DFT results

Within PBE0, AlB2-type MgB2 in P6/mmm is found to have a shear modulus of a randomly oriented polycrystal of 127 GPa, a Young's modulus (isotropic average) of 299 GPa, an isotropic Poisson ratio ν of 0.175, a c11 of 436 GPa, a c12 of 71.7 GPa and a c13 of 23.6 GPa. As measured, it has a shear modulus of 115.3 GPa (ceramic, resonant ultrasound spectroscopy), a Young's modulus of 272.5 GPa (ceramic, resonant ultrasound spectroscopy) and a Poisson's ratio of 0.183 (ceramic, resonant ultrasound spectroscopy).

Within BLYP, marcasite FeTe2 in Pnnm is found to have a spin moment per Fe atom of 0.00 μ_B.

Be2SiO4 in No. 148 was studied in DFT (r2SCAN), where its formation enthalpy equals -3.0 eV atom⁻¹. As measured, it has a formation enthalpy of -512.5 kcal/mol (phenacite, 298 K).

Within PBE+U, magnetite (Fe3O4) in No. 227 is found to have a formation enthalpy of -1.6 eV atom⁻¹. As measured, Fe3O4 (Fd-3m) has a formation enthalpy of -1118.4 kJ/mol, or -1.6559 eV/atom.

Be in No. 194 was studied in PET-OMAD, harmonic, on a structure that the potential relaxed and DFT didn't (remark: without LO-TO splitting), where its ω_max(Γ) equals 701 cm⁻¹.

Within hybrid DFT (HSE06), iseite (Mn2Mo3O8) is found to have a unit-cell parameter a of 5.760 Å and a lattice parameter c of 10.323 Å. In the lab, Mn2Mo3O8 (P63mc) shows a = 5.801, c = 10.273 Å (298 K, X-ray powder diffraction).

alpha-LiIO3 was studied in r2SCAN+D4, where its low-frequency dielectric constant equals 8. In the lab, it shows a static permittivity of 6.6 (for longitudinal-wave transducer element).

Aurivillius-phase SrBi2Nb2O9 in No. 36 (on the r2SCAN structure) was studied in B3LYP, where its computed energy gap equals 4.0 eV. Experiment gives it a band gap of 3.43 eV (orthorhombic).

filled skutterudite EuOs4Sb12 was studied in PBE+D3, where its average volume per atom equals 24 Å³/atom.

Within OFR2, zinc-blende GaP in F-43m is found to have a formation enthalpy of -0.5 eV atom⁻¹. Experiment gives GaP (F-43m) a formation enthalpy of -102.5 kJ/mol (cubic, 298 K).

Pd2Al in No. 62 was studied in HSE06+D3, where its unit-cell parameter a equals 5.334 Å, its b lattice parameter equals 3.999 Å and its lattice parameter c equals 7.678 Å.

Within SCAN, elpasolite Cs2NaBiCl6 is found to have a formation enthalpy of -1.9 eV atom⁻¹.